DFT results

When CdSnSBr2 [Cmcm] is calculated with hybrid DFT (HSE06), the calculated E$_{gap}$ is 3.0 eV. Experimentally, CdSnSBr2 (orthorhombic) has a band gap of 2.72 eV.

We ran DFT-PBE on Yb$_3$Pd$_4$Ge$_4$ [No. 71] and found that its total magnetic moment per atom is 0.0 Bohr magnetons per atom.

We ran hybrid DFT (HSE06) on As$_2$Te$_2$Se [No. 8] and found that its calculated lowest direct bandgap is 1.78 eV.

When Ti8O11 [P1] is calculated with r2SCAN+U, the calculated lowest direct bandgap is 0.89 eV.

When FeRe2O8 [R-3] is calculated with r2SCAN+U (remark: the magnetic order is undecided), the max. atomic moment is 3.45 Bohr magnetons, the saturation magnetisation μ_0M_s is 0.00 T and the energy of the lowest non-ferromagnetic order relative to the ferromagnetic state is -1 meV per magnetic atom.

When Li$_3$BiO$_4$ [No. 139] is calculated with DD-r2SCANH with spin-orbit coupling, the difference between the lowest direct and fundamental band gaps (E$_{dir}$ − E$_g$) in DD-r2SCANH is 0.25 eV.

We ran DFT (r2SCAN) on VRu [No. 51] and found that its average volume per atom is 13 Å³/atom. Experimentally, VRu (Pm-3m) has a volume of 13.37 Å³/atom (diffraction).

We ran DFT (r2SCAN) on Ba$_2$TaMoO$_6$ [No. 164] and found that its total magnetic moment per atom is 0.0 Bohr magnetons per atom.

When BaCeO$_3$ [No. 148] is calculated with DFT (r2SCAN), the average volume per atom is 19 Å³/atom. In experiments on BaCeO3 (Pnma), the volume is 17.01 Å³/atom (diffraction).

When UNb$_3$B$_6$ [No. 38] is calculated with DFT-PBE, the total magnetic moment per atom is 0.0 Bohr magnetons per atom.

We ran DFT (r2SCAN) on NiAlSi [No. 139] and found that its average volume per atom is 14 Å³/atom.

We ran DD-r2SCANH on Be$_2$(BO$_3$)F [No. 167] and found that its calculated E$_{gap}$ is 11.0 eV.

We ran r2SCAN+D3 on Hg$_3$Te$_2$Br$_2$ [No. 199] and found that its formation enthalpy is -0.4 eV atom⁻¹.

We ran DFT-PBE on CoCrO$_4$ [No. 82] and found that its calculated density is 2.28 g/cm^3, its cohesive energy of the solid is 5.08 eV atom⁻¹ and its DOS at E$_F$ is 0.20 per eV per atom. Experiment gives CoCrO4 (phase not stated) a density of 4 g/cm³ (298 K).

We ran HSEsol on RbBiHf$_2$O$_6$ [No. 38] and found that its average volume per atom is 14 Å³/atom.

When CuPS [No. 62] is calculated with DFT (r2SCAN), the calculated density is 4.05 g/cm^3, the decomposition energy (negative if stable) is 3 meV per atom and the cohesive energy of the solid is 3.71 eV atom⁻¹.